- CdPb4S5 (I4/mmm): DFT-LDA volume 24.0 Å^3/atom
- Fe6IrPtTi8 (I4/mmm), -1% biaxial strain parallel to (110): HSE06 hybrid DFT volume 13.1 Å^3/atom
- stannite Cu2GeSe4Zn (I-42m): GAM volume 24.0 Å^3/atom [measured: volume 21.73 Å³/atom (diffraction)]
- HfZrSn2As2 (P4mm): r2SCAN meta-GGA volume 21.6 Å^3/atom